With r2SCAN meta-GGA, we obtain for CdZnSSe (P3m1, trigonal) (remark: without LO-TO splitting) an ω_max(Γ) of 329 cm^-1. Calculations on Ti₄ZnInP₂ (P-6m2, hexagonal) with MACE-MPA-0 (machine-learned potential) (remark: without LO-TO splitting) yield an ω_max(Γ) of 397 cm^-1. With DFT (PBEsol), we obtain for BaB2PbO6 (R-3) (+3% biaxial strain in the (10-10) plane, other dimensions held) a lowest optical phonon frequency at Γ (imaginary shown as negative) of 68.83 cm^-1, a ⟨ε_∞⟩ of 4.098 and a direction-averaged n(0) of 2.024. With r2SCAN-L, we obtain for LaZnGe₂Si (I4mm, tetragonal) (remark: doubtful: it includes the strain energy of another functional's geometry) an E_f of -0.3 eV per atom. Calculations on HfCuGe (P6₃mc, hexagonal) (using the HfCuSn cell parameters) with r2SCAN meta-GGA yield a calculated energy band gap of 0.0 eV. Calculations on Na₂TlInF₆ (R3, rhombohedral) ([0001]–[11-20] shear strain: +1.5%) with DFT-LDA yield a calculated direct gap E_g,dir of 4.010 eV. With HSE06 hybrid DFT, we obtain for Ti₂AlN (P6₃/mmc, hexagonal) (uniaxial strain ∥ [1-100]: +1%) a density of states N(E) averaged over approximately E_F ± 0.2 eV of 0.355 states/eV per atom, a strain energy per atom of 1.253 meV atom⁻¹ and a uniaxial stress σ (positive in tension) of 3.155 GPa. Calculations on MgCdSe₂ (I-42d, tetragonal) with HSE06 hybrid DFT yield a mean atomic volume of 28 Å³/atom. Calculations on POF (Pna2₁, orthorhombic) with HSE06+D3(BJ) yield a calculated direct gap E_g,dir of 4.887 eV. With r2SCAN meta-GGA, we obtain for weberite Sr₂Sb₂O₇ a lowest optical phonon frequency at Γ (imaginary shown as negative) of 60.39 cm^-1, a ⟨ε_∞⟩ of 3.696 and a direction-averaged n(0) of 1.922. Calculations on sphalerite ZnSe with r2SCAN meta-GGA yield a mean atomic volume of 23 Å³/atom. In the lab, it shows a volume of 22.55 Å³/atom (diffraction). Calculations on V₄Pd (Fmmm, orthorhombic) with HSE06 hybrid DFT yield a bulk modulus K of 201 GPa. Calculations on Sn3GeO8 (Pmmm) with PET-OMAD-S (machine-learned potential) yield a lowest optical phonon frequency at Γ (imaginary shown as negative) of 48.66 cm^-1. With LC-ωPBE+SOC, we obtain for RbMg₄Sb₃ (P4/mmm, tetragonal) (pressurized to 8 GPa) a calculated energy band gap of 4.5 eV. Calculations on La₂YFe₃Si₆ (C2/m, monoclinic) with HSE06 hybrid DFT yield a mean atomic volume of 17 Å³/atom. With LDA+U, we obtain for CdHgSe₂ (Cm, monoclinic) a mean atomic volume of 28 Å³/atom. With MS0, we obtain for Hf₂Ge (I4/mcm, tetragonal) a mean atomic volume of 19 Å³/atom. With r2SCAN meta-GGA, we obtain for CaIr₂SiGe (I4mm, tetragonal) (biaxially strained by +1% in the (100) plane) a density of states N(E) averaged over approximately E_F ± 0.2 eV of 0.254 states/eV per atom, a strain energy per atom of 2.729 meV atom⁻¹ and an avg. in-plane stress (+ = tension) of 2.490 GPa. Calculations on Ge4S7Te (R3m) with PET-MAD-S 1.6 (machine-learned potential) (remark: without LO-TO splitting) yield an ω_max(Γ) of 341 cm^-1. Calculations on LuTaSe₄ (P2/c, monoclinic) (uniaxial strain ∥ [010]: -2%) with HSE06 hybrid DFT yield a lowest optical phonon frequency at Γ (imaginary shown as negative) of 50.51 cm^-1. With DFT (PBEsol), we obtain for Li₂SnGeSeS₃ (Cm, monoclinic) a shear sound speed (polycrystalline) of 1.932 km s⁻¹ and a Debye temperature from elastic constants of 231.4 K. With WC, we obtain for TaW2S4 (C2/m) a density of states N(E) averaged over approximately E_F ± 0.2 eV of 0.403 states/eV per atom. Calculations on CaBi2HfO6 (R3) with r2SCAN+rVV10 yield an E_f of -2.5 eV per atom. Calculations on Ca2IrH5 (I4mm) with DFT (PBEsol) yield a directionally averaged hole effective mass (harmonic mean) of 1.017 mₑ, a shear modulus (VRH average) of 38.85 GPa, an E_Hill of 94.32 GPa, an elastic stiffness constant C11 of 99.86 GPa and an elastic stiffness constant C12 of 36.24 GPa.